PW (Fm-3m) (pressure: 2.5 GPa) was studied in RPBE, where its density of states within about 0.2 eV of the Fermi level equals 1.004 states/eV per atom.

CdSiZn (P-6m2) (pressure: 8 GPa) was studied in PBE, where its density of states within about 0.2 eV of the Fermi level equals 0.344 states/eV per atom.

Co3PdGeSi3 (R3) was studied in RPBE, where its density of states within about 0.2 eV of the Fermi level equals 0.442 states/eV per atom.

GeNi3Pd3Si2 (P-6) ((0001) biaxial strain, ε = +1.5%) was studied in SCAN, where its density of states within about 0.2 eV of the Fermi level equals 0.249 states/eV per atom.

Within PBEsol, CNb4O3 (Pmmm) (remark: doubtful: the k-mesh, or the interpolation on it, may be too coarse) is found to have a density of states within about 0.2 eV of the Fermi level of 0.593 states/eV per atom.

Al2CuLi (P-3m1) (in the unit cell of PdCuAl2) was studied in PBE, where its density of states within about 0.2 eV of the Fermi level equals 0.428 states/eV per atom and its mean Fermi velocity equals 9.114 10⁵ m/s.

Within PBEsol, Al2C3Zr5 (R-3m) (-1.5% strain applied along the [11-20] axis) is found to have a density of states within about 0.2 eV of the Fermi level of 0.307 states/eV per atom, an energy relative to the unstrained cell of 3.224 meV/atom and a uniaxial stress, positive in tension of -4.230 GPa.

Within PBE, NiPt (Pm-3m) is found to have a density of states within about 0.2 eV of the Fermi level of 1.743 states/eV per atom.

B1 AgF (+1.2% strain applied along the [001] axis) was studied in optB88-vdW (remark: doubtful), where its density of states within about 0.2 eV of the Fermi level equals 0.136 states/eV per atom.

Within PBEsol, CoPtRuSi6 (P3m1) (+0.75% [1-100]/[0001] shear strain) is found to have a density of states within about 0.2 eV of the Fermi level of 0.379 states/eV per atom, an energy relative to the unstrained cell of 1.868 meV/atom and a shear stress of 0.315 GPa.

Within PBE, Ni is found to have a density of states within about 0.2 eV of the Fermi level of 1.700 states/eV per atom, a mean Fermi velocity of 2.838 10⁵ m/s, a spin polarisation near the Fermi level of -79.87 % and a largest spin moment on one atom of 0.709 μB. Experimentally, it has an ordered moment of 0.6 μB (fcc, for Ni, 0 K, neutron diffraction).

B1 SeY (pressure: 1 GPa) was studied in PBEsol, where its density of states within about 0.2 eV of the Fermi level equals 0.487 states/eV per atom, its mean Fermi velocity equals 8.603 10⁵ m/s and its melting point equals 2391 K. In experiments on SeY (Fm-3m) at ambient pressure, the melting point is 2380 K (polycrystal, visual polythermal analysis).

Within PBEsol, AgCu2Ge (F-43m) (pressure: 6 GPa) is found to have a density of states within about 0.2 eV of the Fermi level of 0.220 states/eV per atom and a mean Fermi velocity of 10.51 10⁵ m/s.

Within LAK, CGeSi2 (P3m1) (-2.4% strain applied along the [0001] axis) is found to have a density of states within about 0.2 eV of the Fermi level of 0.109 states/eV per atom, an energy relative to the unstrained cell of 9.293 meV/atom and a uniaxial stress, positive in tension of -8.005 GPa.

Al2Ge2La (P-3m1) was studied in WC, where its density of states within about 0.2 eV of the Fermi level equals 0.370 states/eV per atom.

Within PBEsol, HfTe8W (P422) is found to have a density of states within about 0.2 eV of the Fermi level of 0.305 states/eV per atom.